Calculated properties

At the HSE06@PBE level, MgZnSSe (R3m) (-1% (10-10) biaxial strain) shows a theoretical lowest direct band-gap energy E_dir of 2.989 eV.
According to HSE, chalcopyrite copper aluminium disulphide (I-42d) (-1% (001) biaxial strain) has a theoretical lowest direct band-gap energy E_dir of 3.257 eV, a mh* (harmonic average over directions) of 0.781 m_e, a strain energy of 1.664 meV per atom and a direction-averaged in-plane stress σip (positive for tension) of -1.482 GPa. As measured, unstrained CuAlS2 (I-42d) has a band gap of 3.5 eV (optical absorption and thermoreflectance) and a hole mass of 1.1 m_e (single crystal, heavy holes, topmost valence band V1, from exciton translation mass 1.0-1.3, exciton reflectivity analysis).
According to SCAN, Ba2PbSn2O7 (I4/mmm) (at 10 GPa) has a theoretical lowest direct band-gap energy E_dir of 3.922 eV.
At the DD-PBE0 level, C2H6N10S2 (P-1) shows a theoretical lowest direct band-gap energy E_dir of 4.404 eV.
At the DD-RSH-CAM level, C31H27NO (P1) shows a theoretical lowest direct band-gap energy E_dir of 4.337 eV.
According to HSE, Ag4SeF2 (P2_1/m) (remark: doubtful) has a theoretical lowest direct band-gap energy E_dir of 0.663 eV.
According to HSE, InB5AsSb5 (P3m1) (remark: doubtful) has a theoretical lowest direct band-gap energy E_dir of 0.912 eV.
At the HSE level, Mg2HgZnSe3S (Cm) (under 3 GPa pressure) shows a theoretical lowest direct band-gap energy E_dir of 2.392 eV and a mh* (harmonic average over directions) of 0.399 m_e.
According to HSE, Cs2CeBr6 (P-3m1) has a theoretical lowest direct band-gap energy E_dir of 2.763 eV, a VRH shear modulus G of 3.17 GPa, a VRH-averaged elastic modulus E of 8.45 GPa, an elastic constant C11 of 18.76 GPa, an elastic constant C12 of 6.65 GPa and an elastic constant C13 of 3.85 GPa.
At the vdW-DF-C09 level, Li3NbS2Se2 (Cmm2) shows a theoretical lowest direct band-gap energy E_dir of 2.655 eV.
At the LDA level, InAl2As3 (Imm2) shows a theoretical lowest direct band-gap energy E_dir of 1.121 eV.
At the B1WC level, PdPtSe2O6 (P-1) (ε = -3% along [001], all other strain components zero) shows a theoretical lowest direct band-gap energy E_dir of 2.630 eV.
According to DD-r2SCANH, Zn2SiTe4 (I-42m) has a theoretical lowest direct band-gap energy E_dir of 2.293 eV.
According to HSE, LaScAl2O6 (P-3m1) (ε = +1.5% along [11-20], all other strain components zero) has a theoretical lowest direct band-gap energy E_dir of 5.290 eV and a median optical excitation energy of 10.79 eV.
According to rVV10, C8H18As2O4 (C2/m) (at 1 GPa) has a theoretical lowest direct band-gap energy E_dir of 4.038 eV.
At the HSE level, SrMg5P4 (P-3m1) shows a theoretical lowest direct band-gap energy E_dir of 2.657 eV.
At the HSE level, RbLi2BrCl2 (Immm) (uniaxial strain ε = +0.8% along [010]) shows a theoretical lowest direct band-gap energy E_dir of 6.093 eV.
At the optPBE-vdW level, La6BiSbSe6 (Cm) shows a theoretical lowest direct band-gap energy E_dir of 1.027 eV.
At the HSE level, NaBSe2 (I-42d) (on the lattice of AgBSe2) shows a theoretical lowest direct band-gap energy E_dir of 3.607 eV.
According to HSE, BaNiO2 (Cmcm) (+2.4% (100) biaxial strain) has a theoretical lowest direct band-gap energy E_dir of 3.016 eV, a mh* (harmonic average over directions) of 1.880 m_e and a direction-averaged in-plane stress σip (positive for tension) of 4.019 GPa.
At the HSE level, BaBe2CdB2O6F2 (P-3) shows a theoretical lowest direct band-gap energy E_dir of 6.562 eV.
According to optPBE-vdW, Zn5STe4 (I-4) has a theoretical lowest direct band-gap energy E_dir of 1.045 eV.
According to evGW0@r2SCAN, Pb3CdS2Se2 (R3m) has a theoretical lowest direct band-gap energy E_dir of 0.991 eV.
According to r2SCAN+D3(BJ)-ATM, C6H2B2Cl2Se4 (P-1) has a theoretical lowest direct band-gap energy E_dir of 3.261 eV.